First-principles data

Task: estimate the PBEsol result for W2MoSi6 [C222] (under biaxial strain of +2% in the (001) plane).
Answer: energy relative to the unstrained cell 13.53 meV/atom and mean in-plane stress, positive in tension 7.908 GPa

Q: What does r²SCAN+rVV10 give for WReS3Te [P3m1]?
A: The magnetic moment is 0.12 μB/atom.

Q: What does PBE give for Ag2PdO2 [Immm] (under biaxial strain of +2.4% in the (001) plane)?
A: The volume is 14.5 Å³/atom.
In the lab, unstrained Ag2PdO2 (Immm) shows a volume of 13.56 Å³/atom (diffraction).

Task: estimate the WC result for tetragonal SrZrO3 [I4/mcm].
Answer: computed smallest direct gap 3.686 eV

Task: estimate the MACE-MPA-0 (machine-learned potential) result for Ni4TiSiO8 [F-43m] (remark: without LO-TO splitting).
Answer: highest zone-center phonon 758 cm-1

Task: estimate the SCAN result for Sn2Ge5Si [Pm].
Answer: volume 25.3 Å³/atom

Task: estimate the PBE result for TaTiSi2 [Cmmm] (remark: doubtful).
Answer: mean Fermi velocity 4.635 10⁵ m/s

Q: What does PBE+D3(BJ) give for ZnAl4 [R-3m]?
A: The density of states within about 0.2 eV of the Fermi level is 0.377 states/eV per atom.

Task: estimate the PBEsol result for Cd3ZnSe4 [Cm] (biaxially strained by +2% in the (010) plane, cell otherwise fixed).
Answer: electron effective mass 0.05 m_e

Q: What does PBE give for Ti5Fe4Sb4 [R3m]?
A: The lattice constant a is 4.273 Å and the lattice constant c is 41.29 Å.

Task: estimate the PBE result for Cd3In2GeO8 [Cm] (under biaxial strain of +1.5% in the (001) plane).
Answer: lattice constant a 18.60 Å, lattice constant b 3.452 Å, lattice constant c 6.225 Å, density 6.428 g/cm³, mean distance to the nearest neighbour 2.068 Å and shortest distance from O to its first shell of neighbours 1.784 Å

Q: What does PBEsol give for WNb2VO8 [Pm] (ε_[100] = +1.5%, uniaxial) (remark: doubtful)?
A: The density of states within about 0.4 eV of the Fermi level is 0.465 states/eV per atom.

Task: estimate the rigid-ion Morse (force field) result for Sr2ZrTiO6 [P4mm] (remark: doubtful).
Answer: volume 13.3 Å³/atom

Q: What does PBEsol give for a 2D sheet of AsI3 (arsenic triiodide) (both in-plane lattice constants changed by +0.5%)?
A: The mean distance to the nearest neighbour is 2.847 Å, the height between the outermost atoms is 3.314 Å, the shortest distance from As to its first shell of neighbours is 2.847 Å and the longest distance from As to its first shell of neighbours is 2.847 Å.

Q: What does rev-vdW-DF2 give for CdCl2-type cadmium bromide?
A: The bulk modulus is 20 GPa.

Task: estimate the r2SCAN result for Ni4GeSi [P-6m2] (on the lattice of Pt4GeSi).
Answer: density of states within about 0.2 eV of the Fermi level 0.712 states/eV per atom

Task: estimate the WC result for Nb2Mo3Co3 [Amm2].
Answer: density of states within about 0.2 eV of the Fermi level 1.275 states/eV per atom

Q: What does PBEsol give for a 2D sheet of MoReS4 (both in-plane lattice constants changed by -1.5%)?
A: The work function is 4.51 eV.

Q: What does MS2 give for Cd2SSe [P-4m2]?
A: The volume is 27.0 Å³/atom.

Task: estimate the SevenNet-0 (machine-learned potential) result for Mo2Co [I4/mcm].
Answer: bulk modulus 230 GPa

Q: What does r2SCAN give for a 2D sheet of SnSSe (remark: doubtful)?
A: The ionization potential is 6.71 eV.

Q: What does PBE give for Ti4InAlO2 [P-6m2]?
A: The density of states within about 0.2 eV of the Fermi level is 0.663 states/eV per atom.

Task: estimate the PBE result for PtMnO4 [Cmmm].
Answer: density 8.404 g/cm³, mean distance to the nearest neighbour 1.930 Å, lattice constant a 6.361 Å, lattice constant c 3.060 Å and mean distance from the Pt site to its 6 nearest neighbours 1.996 Å

Task: estimate the PBEsol result for a 2D sheet of In2GaSe3 (uniaxial strain of -1% parallel to the shortest primitive vector).
Answer: lattice constant a 3.870 Å, lattice constant b 20.41 Å, mean distance to the nearest neighbour 2.547 Å, height between the outermost atoms 5.535 Å, shortest distance from Ga to its first shell of neighbours 2.456 Å and longest distance from Ga to its first shell of neighbours 2.485 Å

Task: estimate the PBEsol result for Ca2AlTaO6 [P4/mmm].
Answer: density 5.525 g/cm³, mean distance to the nearest neighbour 2.034 Å, lattice constant a 3.873 Å, lattice constant c 7.696 Å and mean distance from the Ca site to its 12 nearest neighbours 2.746 Å

Q: What does LDA give for YSc4InN6 [Cm] (under biaxial strain of +2% in the (100) plane)?
A: The computed band gap is 0.36 eV.

Q: What does PET-OMAD-S (machine-learned potential) give for TaSi7C8 [P3m1]?
A: The lowest optical phonon at the zone centre (negative if imaginary) is 53.62 cm⁻¹.

Q: What does PBE give for GeSi3 [Fmm2] (+1% biaxial strain in the (100) plane)?
A: The energy relative to the unstrained cell is 2.231 meV/atom and the mean in-plane stress, positive in tension is 1.584 GPa.

Q: What does LDA give for WMnS2Se2 [P3m1]?
A: The density of states within about 0.2 eV of the Fermi level is 0.365 states/eV per atom, the spin polarisation near the Fermi level is 81.48 % and the largest spin moment on one atom is 1.256 μB.

Q: What does r²SCAN+D3(BJ) give for TaWMoS6 [P3m1]?
A: The density of states within about 0.2 eV of the Fermi level is 0.254 states/eV per atom.

Q: What does PBE give for Hf9ReMn3As [P63/mmc]?
A: The volume is 18.9 Å³/atom.

Task: estimate the PBE result for HgMgS2 [P3m1] (ε_[0001] = +1%, uniaxial) (remark: without LO-TO splitting).
Answer: highest zone-center phonon 310 cm-1